{"compound": "2H-AlN", "system": "ε = +3.6% along [11-20], all other strain components zero", "method": "GW (G0W0@PBE)", "calculated band gap [eV]": 5.0, "measured": "unstrained AlN (wurtzite, P63mc): band gap 6.1 eV (single crystal, 1.7 K, optical reflectance plus estimated exciton binding energy)"}
{"compound": "ZrSnPtSe6", "space_group": "R3", "system": "+0.8% biaxial strain in the (0001) plane", "method": "rev-vdW-DF2", "calculated band gap [eV]": 0.3}
{"compound": "NaPd3", "space_group": "I4/mmm", "system": "+2% (001) biaxial strain", "method": "PBEsol", "average volume per atom [Å³/atom]": 16}
{"compound": "Bi2Te3", "space_group": "R-3m", "system": "+0.8% biaxial strain in the (0001) plane", "method": "GFN1-xTB (tight binding)", "strain energy per atom [meV/atom]": 0.524, "avg. in-plane stress (+ = tension) [GPa]": 0.336}
{"compound": "Ni4FePt3", "space_group": "I4/mmm", "method": "r2SCAN", "magnetic moment per atom [μB/atom]": 0.9}
{"compound": "ScAuGe", "space_group": "P63mc", "system": "at 15 GPa", "method": "PBE", "average volume per atom [Å³/atom]": 17, "measured": "ScAuGe (P63mc) at ambient pressure: volume 18.34 Å³/atom (diffraction)"}
{"compound": "Cu2ZnSiS4", "space_group": "Pmn2_1", "system": "-2.4% (001) biaxial strain", "method": "PBEsol", "a [Å]": 7.109, "unit cell dimension b [Å]": 6.220, "cell length c [Å]": 6.188, "mass per unit volume [g cm⁻³]": 4.234, "average nearest-neighbour interatomic distance [Å]": 2.181, "shortest S–neighbor distance in the first coordination shell [Å]": 2.128, "measured": "Cu2ZnSiS4 (Pmn21): a = 7.437, b = 6.4, c = 6.139 Å (single crystal, 296 K, single-crystal X-ray diffraction, on the paper's own axes); unstrained Cu2ZnSiS4 (orthorhombic wurtz-stannite, Pmn21): density 3.94 g/cm³ (observed)"}
{"compound": "Sr2TiNbO6", "space_group": "P4/mmm", "method": "PBE", "remark": "doubtful: it includes the strain energy of another functional's geometry", "E_form [eV/atom]": -3.1}
{"compound": "W2MoReS8", "space_group": "Pmm2", "method": "PBE+D3(BJ)", "E_form [eV/atom]": -0.8}
{"compound": "AgCuAl", "space_group": "Imm2", "method": "MACE-MPA-0 (machine-learned potential)", "remark": "doubtful", "Voigt–Reuss–Hill shear modulus [GPa]": 22.52, "aggregate Young's modulus Y (VRH) [GPa]": 62.76, "C11 [GPa]": 99.11, "C12 [GPa]": 96.22, "C13 [GPa]": 94.19, "C33 [GPa]": 128.7}
{"compound": "O3-NaScO2", "space_group": "R-3m", "method": "PBE", "average volume per atom [Å³/atom]": 12, "measured": "volume 11.77 Å³/atom (diffraction)"}
{"compound": "AuInSn3", "space_group": "Cc", "method": "r2SCAN", "electronic DOS in a window of about ±0.2 eV centered on the Fermi energy [states/eV per atom]": 0.355}